First-principles data

compound  symmetry  system  method  remark  result  experiment
Ga5AlSb6  Pmm2  O_i^0, 24-atom cell, from the pure elements  DFT-LDA  -  defect formation energy -2.14 eV  -
Cs2InCl5  P4/mmm  Se_Cl (6-fold site), 1 in 20  r²SCAN  -  net spin magnetisation per cell 1 Bohr magnetons; highest spin moment of any atom 0.610 Bohr magnetons  -
W3Mo5  Pmm2  V substituting for Mo (site 3 of 5), 1 in 20  HSE  -  electronic DOS in a window of about ±0.4 eV centered on the Fermi energy 0.380 states/eV per atom  -
HP2-silicon(IV) sulfide  P2_1/c  -  GGA-PBEsol  -  formation energy from the elements -0.67 eV atom⁻¹  SiS2 (Ibam): formation enthalpy -250 kJ/mol (298 K, thermochemical tables)
Mg2Ga(10-10) slab  P-62m  18.7 Å film  vdW-DF2  -  calculated band gap 0.00 eV  -
Ni4Ag3In3  P-3m1  -  r²SCAN  -  electronic DOS in a window of about ±0.4 eV centered on the Fermi energy 0.553 states/eV per atom  -
ordered GaTe0.5S0.5  -  2D slab  r2SCAN+D4  -  E_vac − E_CBM 4.01 eV  -
TiNi2Al5  I4/mmm  -  DFT-LDA  -  calculated band gap 0.00 eV  -
Ni6Zn2N  P4/mmm  -  vdW-DF3-opt1  -  electronic DOS in a window of about ±0.4 eV centered on the Fermi energy 0.764 states/eV per atom  -
chalcopyrite CdSiAs2  I-42d  Mo substituting for Cd, 10% Mo  r²SCAN  -  calculated largest spacing between adjacent energy levels near the Fermi level 0.657 eV; calculated ε(lowest unoccupied) − ε(highest occupied) 0.657 eV  undoped CdSiAs2 (chalcopyrite, I-42d): band gap 1.55 eV (298 K, direct)
LaPtSn  P31m  V_Sn^0, 27-atom cell  HSE  -  electronic DOS in a window of about ±0.4 eV centered on the Fermi energy 0.361 states/eV per atom  -
tetratantalum hafnium pentacarbide(001) slab  I4/mmm  11.2 Å film  GAM  -  electronic DOS in a window of about ±0.2 eV centered on the Fermi energy 0.468 states/eV per atom  -
MnFe2CoPt2(110) slab  P4mm  3.7 Å film  rMS-RPBEl  doubtful: it includes the strain energy of another functional's geometry  surface energy per unit area 1.95 J m-2  -
Cs2KCdF6  C2/m  neutral F vacancy (4-fold site), 30-atom cell, from the pure elements  GGA-PBEsol  -  defect formation energy 0.58 eV  -
TiNb2Cu(110) slab  P4mm  6.9 Å film  r²SCAN  -  electronic DOS in a window of about ±0.2 eV centered on the Fermi energy 0.996 states/eV per atom  -
Sc5AsSe5(100) slab  C2/m  17.1 Å film  r²SCAN  -  work function 3.64 eV  -
ordered Cd0.8Zn0.2O(11-20) slab  R3m  5.2 Å film  HISS  -  ionization energy 6.83 eV  -
CaMoSiO5  C2/c  In substituting for Si, 1 in 4  r2SCAN+D3(BJ)-ATM  doubtful: it includes the strain energy of another functional's geometry  substitution energy E_sub 4.77 eV  -
Ti3V3Pt2  R32  -  r2SCAN-L  -  electronic DOS in a window of about ±0.4 eV centered on the Fermi energy 0.904 states/eV per atom  -
Cu3AgPb2Te6  P1  -  r²SCAN  -  volume per atom 30.9 Å³/atom  -
AuBiSbF12  P1  -  r2SCAN+D3(BJ)  -  formation energy from the elements -1.95 eV atom⁻¹  -
SrPtPd2As  C2/m  -  OFR2  -  electronic DOS in a window of about ±0.4 eV centered on the Fermi energy 0.465 states/eV per atom  -
Li3LaAt6  C2  La_Li^0 (site 2 of 3), 30-atom cell  r²SCAN  -  calculated largest spacing between adjacent energy levels near the Fermi level 2.076 eV; calculated ε(lowest unoccupied) − ε(highest occupied) 0.116 eV  -
SrCuSF(100) slab  P4/nmm  13.6 Å film  r²SCAN  -  surface energy per unit area 0.70 J m-2  -